First-principles data

GGA-PBE predicts that In$_{2}$GaPSb$_{2}$ [No. 44] (under +1.8% shear between [100] and [001]) has a theoretical band gap of 0.00 eV. In experiments on unstrained Cs2TeI6 (Fm-3m), the optical gap is 1.52 eV (optical). PBE0@PBE predicts that vacancy-ordered double perovskite cesium hexaiodotellurate(IV) (+1% strain applied along the [111] axis) has a theoretical band gap of 2.44 eV. As measured, unstrained NiO (R-3m) has a band gap of 4.0 eV (powder, O K-edge x-ray emission and absorption). vdW-DF predicts that nickelous oxide [No. 166] (under +5.4% shear between [1$\bar{1}$00] and [0001]) (remark: doubtful: the k-points may have missed a band edge, or a crossing of bands) has a theoretical band gap of 0.94 eV. rev-vdW-DF2 predicts that ordered Ga$_{0.5}$Al$_{0.5}$N [No. 8] (under biaxial strain of +2% in the (100) plane, other dimensions fixed) has a theoretical band gap of 2.61 eV. r²SCAN predicts that orthorhombic Ag6 Al1 Bi1 [Pmm2] ([010] axis strained by +1.5%, remaining dimensions unchanged) has a theoretical band gap of 0.00 eV. HSE06 predicts that Hg$_{7}$Se$_{2}$Te$_{5}$ [No. 160] has a theoretical band gap of 0.00 eV. r²SCAN0 predicts that Yb2SO [P4/mmm] (+2% biaxial strain in the (001) plane) has a theoretical band gap of 1.38 eV. GGA-PBEsol gives NaTi2CSb [P4/mmm] a theoretical band gap of 0.00 eV.